Simulation summary

Compound; Space group; System; Method; Remark; Result; experiment
VOCl; Pmmn; -; r2SCAN+D3(BJ); -; max. atomic spin moment ms 1.876 μ_B; ordered moment 1.3 μB (for V, roughly, at 2 K, by neutron diffraction, on a powder)
NbTiN2(10-10); P-3m1; 10.1 Å film; AM05; -; work function Φ 3.62 eV; -
CrZn3As2Cl2; Cmm2; neutral antisite arsenic on the zinc sublattice (site 1 of 2), 32-atom cell, from the pure elements; DFT (PBEsol); -; formation energy E_f 1.41 eV; -
Al2Ti; Fm-3m; (111) surface, 17.8 Å film; vdW-DF-cx; doubtful: it includes the strain energy of another functional's geometry; E_surf 1.60 J/m2; -
Ge(0001); P63/mmc; 12.0 Å film; SCAN; doubtful; electronic density of states near the Fermi level (within about 0.2 eV) 0.448 states/eV per atom; -
TiN(0 0 1); -; 10.5 Å film; r2SCAN meta-GGA; -; work function Φ 2.75 eV; TiN (Fm-3m): work function 3.9 eV (device electrode)
ordered ZnSi0.75Ge0.25N2; P1; neutral silicon vacancy defect (site 2 of 3), 32-atom cell, from the pure elements; DFT (PBEsol); doubtful; formation energy E_f 11.47 eV; -
epsilon-In2S3(0001); -; 8.9 Å film; DFT (PBEsol); -; E_vac − E_CBM 5.04 eV; -
K2O(0001); P-3; 9.1 Å film; DFT (PBE); -; valence band maximum below the vacuum level 1.67 eV; -
TaMo3S8; Pmm2; neutral oxygen at an interstitial site, 24-atom cell, from the pure elements; r2SCAN meta-GGA; doubtful: it includes the strain energy of another functional's geometry; formation energy E_f 0.39 eV; -
LaYO3; C2/m; neutral antisite yttrium on the lanthanum sublattice, 30-atom cell; DFT (PBEsol); -; "theoretical widest gap in the density of states around EF 3.844 eV; theoretical energy separation between the highest filled and lowest empty states 3.844 eV"; -
VAl; P-6m2; neutral Al-on-V antisite, 36-atom cell; DFT (PBE); -; electronic density of states near the Fermi level (within about 0.4 eV) 0.805 states/eV per atom; -
TiSiO4; Cmmm; -; HSE06 hybrid DFT; -; theoretical smallest direct gap 2.669 eV; -
pyrite-type TiO2; Pa-3; -; rigid-ion Morse (force field); -; cell volume per atom 9.9 Å³/atom; TiO2 (P42/mnm): volume 10.39 Å³/atom (diffraction)
MnCo2ZnF8; Pm; -; HSEsol; -; magnetization M 0.92 μB/atom; -
Al(0 0 1); -; 16.1 Å film; DFT-LDA; -; work function Φ 4.42 eV; work function 4.41 eV (fcc, (001) face)